Computed values

The (110) surface of Ir2ZrCa [P4/mmm, tetragonal] (4.5 Å thick film) was studied in HSE06, where its average DOS within approximately ±0.2 eV of the Fermi level equals 0.355 states/eV per atom. Within optB88-vdW, selenium replacing antimony (site 6 of 7) in Al3Ga3InSb7 [R3m, rhombohedral] (site fraction 1/28) is found to have a calculated energy of the lowest unoccupied state relative to the highest occupied state of 0.000 eV. Within LDA, NbNaCs2OF5 [I4mm, tetragonal] (remark: doubtful: the average over energy may be far from the value at the Fermi level itself, and can even change the other way) is found to have an average DOS within approximately ±0.4 eV of the Fermi level of 0.300 states/eV per atom. The (100) surface of BaCaCdPAs [Cmc21] (8.7 Å film) was studied in HSE12s, where its conduction band minimum below the vacuum level equals 2.70 eV. The (010) surface of CuBSSe [Cc, monoclinic] (7.2 Å thick film) was studied in BEEF-vdW (remark: doubtful: it includes the strain energy of another functional's geometry), where its γ_surf equals 0.26 J/m^2. Within LDA, the (10-10) surface of Co3U2Si [P63/mmc, hexagonal] (4.4 Å thick film) (remark: doubtful: it includes the strain energy of another functional's geometry) is found to have a γ_surf of 2.73 J/m^2. A 2D form of RhTeBr [C2/m, monoclinic] (thickness of 3 layers) was studied in HSE06+D3, where its calculated smallest direct gap equals 1.749 eV. TiHf7C8 [C2/m, monoclinic] was studied in BEEF-vdW, where its average DOS within approximately ±0.4 eV of the Fermi level equals 0.146 states/eV per atom. A neutral Sn vacancy (site 1 of 3) in TiSn3S5Se3 [P1] (24-atom cell) was studied in r2SCAN (remark: doubtful: the average over energy may be far from the value at the Fermi level itself, and can even change the other way), where its average DOS within approximately ±0.4 eV of the Fermi level equals 0.258 states/eV per atom. The neutral carbon interstitial in CuNi4Co3 [P2/m, monoclinic] (supercell size: 32 atoms, reference: pure elements) was studied in SevenNet-l3i5 (machine-learned potential), where its E_f equals 0.58 eV. Within HISS, the (010) surface of GaIn4PSb4 [Cm, monoclinic] (6.7 Å thick film) (remark: doubtful: it includes the strain energy of another functional's geometry) is found to have a γ_surf of 0.56 J/m^2. Indium replacing zinc in a sheet of ZnSnSSe (site fraction 1/9) was studied in PBEsol (remark: doubtful), where its net spin magnetic moment per cell equals 0.496 μ_B and its largest single-site spin moment (m_max) equals 0.042 μ_B. Within HSE06, CaBa2GeTe4 [P2/m, monoclinic] is found to have a length of lattice vector a of 8.133 Å, a unit-cell parameter b of 4.668 Å, a unit cell dimension c of 8.101 Å, a calculated density of 5.137 g/cm³, an average distance from each atom to its closest neighbor of 3.224 Å and an average distance from Ge to its 6 nearest neighbors of 3.134 Å. Within PBEsol, the (010) surface of Cu2HfS3 [P21/m] (5.5 Å film) is found to have a conduction band minimum below the vacuum level of 4.95 eV. Within PBEsol+D3(BJ), F substituting for O (site 5 of 5) in Li4TeO5 [P-1] (1 in 20) is found to have a calculated max. energy gap near E_F of 1.548 eV and a calculated energy of the lowest unoccupied state relative to the highest occupied state of 0.211 eV. Within N12, CuPdAgTa [P4/nmm, tetragonal] is found to have an average DOS within approximately ±0.4 eV of the Fermi level of 0.518 states/eV per atom. A neutral Si-on-Nb antisite in NbWGeSi3 [P4mm] (24-atom cell) was studied in HSE06, where its average DOS within approximately ±0.4 eV of the Fermi level equals 0.238 states/eV per atom. KF [P63/mmc] was studied in r2SCAN, where its average volume per atom equals 18.7 A^3/atom. Measurements on KF (Fm-3m) find a volume of 19.11 Å³/atom (diffraction). TiFe3Al2 [P4/mmm] was studied in EAM (force field), where its incompressibility equals 87 GPa. Within SevenNet-0 (machine-learned potential), a neutral gallium self-interstitial in BiGaIn6 [P4/mmm, tetragonal] (supercell size: 32 atoms, reference: pure elements) is found to have an E_f of 0.23 eV. A neutral Se vacancy in CaLaAsSe [R3m] (28-atom cell) was studied in r2SCAN (remark: doubtful: the moment doesn't fit the electron count, so bands are partly filled on this k-mesh), where its net spin magnetic moment per cell equals 1.193 μ_B and its largest single-site spin moment (m_max) equals 0.042 μ_B. The (110) surface of MgHN [Ama2, orthorhombic] (7.0 Å thick film) was studied in PBEsol, where its calculated VBM–CBM gap equals 1.99 eV. Within HSE06, ScFeO3 [Pnma] is found to have a largest single-site spin moment (m_max) of 4.166 μ_B. Measurements on ScFeO3 (R3c) find an ordered moment of 3.71 μB (for Fe, 5 K, neutron powder diffraction). Within r2SCAN+rVV10, NiRbBr3 [P63/mmc, hexagonal] (remark: not the ground state) is found to have an enthalpy of formation of -1.42 eV/atom. Within rev-vdW-DF2, the (10-10) surface of Sn2In3PdCa3 [P-62m, hexagonal] (6.5 Å thick film) is found to have an average DOS within approximately ±0.2 eV of the Fermi level of 0.909 states/eV per atom. Within HISS+SOC, a 2D form of TaScO4 [P2/m, monoclinic] (thickness 1 layer) is found to have an absorptance of the freestanding film at 589 nm of 0.000 % and an absorptance of the freestanding film at 193 nm of 0.988 %. PbGeSi16C2 [Cm] was studied in PBEsol, where its enthalpy of formation equals 0.28 eV/atom. Co6HfSi6 [P6/mmm, hexagonal] was studied in r2SCAN+rVV10, where its enthalpy of formation equals -0.48 eV/atom. PtNi3O8 [P-3m1, trigonal] was studied in vdW-DF-C09, where its mixing energy relative to NiO2 and PtO2 in the P-3m1 structure equals 20.19 meV per atom. Neutral copper on the selenium site (3-fold site) in CuPt4Se8 [R-3m, rhombohedral] (supercell size: 26 atoms) was studied in r2SCAN, where its average outward displacement of the defect's nearest neighbors equals 0.018 Å and its max. displacement of host atoms equals 0.157 Å. Within LDA, gold replacing silver in Cu7Ag [Fmmm, orthorhombic] (site fraction 1/4) is found to have an average DOS within approximately ±0.4 eV of the Fermi level of 0.289 states/eV per atom. Ga2Ir4SrGe4 [I-42m, tetragonal] was studied in SevenNet-0 (machine-learned potential), where its enthalpy of formation equals -0.54 eV/atom.